compound & symmetry & system & experimental value & theory & remark & result \\
\hline
Ca3 N6 W2 & I4/mmm, tetragonal & (001)-plane biaxial strain: +2%, cell clamped out of plane & - & HSE06 & - & density of states within about 0.4 eV of the Fermi level 0.050 states/eV per atom \\
tin monocarbide (SnC) & P-4m2, tetragonal & - & - & LDA+SOC & - & calculated band gap 0.00 eV \\
C1 Fe2 Ni1 Zn1 & P4/mmm, tetragonal & - & - & PET-OMat-S (machine-learned potential) & - & formation energy -0.03 eV/atom \\
Mn1 P1 Pd1 & P4/nmm, tetragonal & - & - & r2SCAN+rVV10 & - & density of states within about 0.2 eV of the Fermi level 0.302 states/eV per atom; spin polarisation near the Fermi level 80.43 %; largest spin moment on one atom 4.036 μB \\
Cu1 F6 Rb1 & R-3m, rhombohedral & - & - & r2SCAN & - & formation energy -1.60 eV/atom \\
C4Cl4S3 & P-1 & at 3 GPa & - & LDA & - & calculated smallest direct gap 1.211 eV \\
Ag2GeTe3 & Cmc21 & -4.5% biaxial strain in the (100) plane & unstrained Ag2GeTe3 (phase not stated): band gap 0.25 eV (electrical) & SCAN0 & - & calculated band gap 1.50 eV \\
Al1 Ga6 Mg1 & P4/mmm, tetragonal & - & - & r2SCAN & - & volume 17.4 Å³/atom \\
Ni2 Pd2 W1 & C2/m, monoclinic & - & - & r2SCAN & - & density of states within about 0.2 eV of the Fermi level 0.755 states/eV per atom \\
Ba1 Co1 Cu2 & R-3m, rhombohedral & - & - & PET-OMat-S (machine-learned potential) & without LO-TO splitting & highest zone-center phonon frequency 237 cm-1 \\
Ag5 Al1 Pd3 & Imm2, orthorhombic & - & - & OFR2 & - & density of states within about 0.2 eV of the Fermi level 0.293 states/eV per atom \\
Co1 O1 Sc2 & R-3m, rhombohedral & uniaxial strain ∥ [0001]: -2% & - & r2SCAN & - & density of states within about 0.2 eV of the Fermi level 0.675 states/eV per atom; mean Fermi velocity 3.123 10⁵ m/s; energy relative to the unstrained cell 3.327 meV/atom; uniaxial stress, positive in tension -4.266 GPa \\
Mn1 Se4 Ti1 & C2/m, monoclinic & - & - & r2SCAN+rVV10 & - & net magnetic moment 0.51 μB/atom \\
Li2Ta2SeTe3 & P3m1 & at 2 GPa & - & PBEsol & - & volume 20.2 Å³/atom \\
C24H56BiI9N4 & P-1 & -1.5% uniaxial strain along [010] & unstrained C24H56BiI9N4 (P-1): optical gap 1.58 eV (absorption onset) & HSE06 & - & calculated smallest direct gap 2.921 eV; hole mass (harmonic mean over directions) 3.057 m_e; energy relative to the unstrained cell 0.145 meV/atom \\
Ca1 Na1 Sb1 & F-43m, cubic & - & - & HSE06+BSE & - & binding energy of the lowest direct exciton 0.272 eV \\
Cd1 Cs2 O4 Ti1 & I-4, tetragonal & - & - & DD-r2SCANH & - & calculated smallest direct gap 6.395 eV \\
In2 Te1 & Cmcm, orthorhombic & P = 1 GPa & - & rev-vdW-DF2 & - & volume 30.9 Å³/atom \\
MnCo3 & P63/mmc & +1% biaxial strain in the (0001) plane & - & MACE-MPA-0 (machine-learned potential) & - & energy relative to the unstrained cell 2.011 meV/atom; mean in-plane stress, positive in tension 2.831 GPa \\
Fe2InSi & P4/mmm & spins alternating (110) planes & - & TM & - & density of states within about 0.4 eV of the Fermi level 1.130 states/eV per atom; largest spin moment on one atom 0.022 μB; energy relative to the ferromagnetic start 13.49 meV per Fe atom \\
Ru7Sn3 & C2/m & - & - & PBEsol & - & formation energy 0.17 eV/atom \\
Co2 Pd2 Pt3 & Imm2, orthorhombic & - & - & EAM (force field) & - & bulk modulus 261 GPa \\
Al3 As1 B4 N6 & R3m, rhombohedral & (0001)-plane biaxial strain: +1.6%, cell clamped out of plane & - & r2SCAN & - & reflectance at 589 nm 13.17 %; refractive index at 589 nm 2.138; extinction coefficient at 589 nm 0.044; refractive index at 193 nm 2.901; extinction coefficient at 193 nm 0.978 \\
Mn1 Ni5 Pd1 Pt1 & P4/mmm, tetragonal & - & - & PBEsol+DMFT & - & largest lasting moment of a d shell in the paramagnet 3.504 μB; largest instantaneous moment of a d shell 3.671 μB \\
C5H10F6N2O4Se2 & P21/c, monoclinic & - & - & LDA & - & calculated smallest direct gap 4.269 eV \\
Cd1 S3 Se1 Zn3 & Cm, monoclinic & - & - & PET-OMAD-S+D3(BJ) (machine-learned potential) & - & volume 20.7 Å³/atom \\
Bi1 Ga1 O2 S1 & P4mm, tetragonal & - & - & RS-DDH & - & calculated smallest direct gap 3.464 eV \\
P1 Pb1 Pt5 & P4/mmm, tetragonal & under biaxial strain of +1.2% in the (110) plane & - & r2SCAN+rVV10 & - & density of states within about 0.2 eV of the Fermi level 0.337 states/eV per atom; energy relative to the unstrained cell 5.365 meV/atom; mean in-plane stress, positive in tension 4.332 GPa \\
Bi1 K4 Na2 Sb1 & P-6m2, hexagonal & uniaxial strain ∥ [1-100]: -3.6% & - & HSE06 & - & lattice constant a 5.536 Å; lattice constant c 11.22 Å; density 2.909 g/cm³; mean distance to the nearest neighbour 3.401 Å; shortest distance from Na to its first shell of neighbours 3.151 Å; longest distance from Na to its first shell of neighbours 3.274 Å \\
RuVMo2N2 & Amm2 & - & - & PBEsol+DMFT & - & calculated band gap 0.00 eV \\
Hf5 Mn4 Ru1 & P4/mmm, tetragonal & - & - & PBEsol & - & lattice constant a 3.138 Å; lattice constant c 15.68 Å; density 13.05 g/cm³; mean distance to the nearest neighbour 2.709 Å \\
Au2 Ca1 Si2 Sr1 & P-3m1, trigonal & - & - & PET-OMat-S (machine-learned potential) & - & lowest optical phonon at the zone centre (negative if imaginary) 50.24 cm⁻¹ \\